{"compound": "ordered Ga0.25Al0.75P0.5As0.5", "space_group": "R3m, rhombohedral", "system": "in the GaAl3P2Sb2 lattice", "method": "r2SCANh", "calculated energy band gap [eV]": 1.75}
{"compound": "ZnO", "space_group": "F-43m", "system": "-2.4% uniaxial strain along [110]", "experimental value": "ZnO (P63mc): highest zone-centre phonon 552 cm⁻¹ (the silent B1 mode, at 10 K, by inelastic neutron scattering, on a single crystal)", "method": "LDA", "remark": "without LO-TO splitting", "ω_max(Γ) [cm⁻¹]": 420}
{"compound": "Sr8Co3Ru", "space_group": "Pm-3m, cubic", "method": "MACE-MPA-0 (machine-learned potential)", "volume per atom [Å^3/atom]": 34.7}
{"compound": "ordered NaBr0.2I0.8", "space_group": "I4/mmm, tetragonal", "method": "PET-MAD-S 1.6 (machine-learned potential)", "remark": "without LO-TO splitting", "ω_max(Γ) [cm⁻¹]": 187}
{"compound": "In5N2AsSb2", "space_group": "R3m, rhombohedral", "method": "HSE06", "formation enthalpy [eV/atom]": 0.22}
{"compound": "InAl2P2Sb", "space_group": "Cm, monoclinic", "system": "+2.4% strain along the [100] axis, no transverse cell relaxation", "method": "AM05", "calculated direct band gap [eV]": 0.908}
{"compound": "hcp calcium", "space_group": "P63/mmc, hexagonal", "method": "LDA", "mean density of states in a window of roughly ±0.4 eV centred on EF [states/eV per atom]": 1.517}
{"compound": "fluorite-type strontium chloride", "experimental value": "refractive index 1.65 (at 589 nm)", "method": "G0W0+BSE", "index of refraction at 589 nm (excitons included)": 1.775}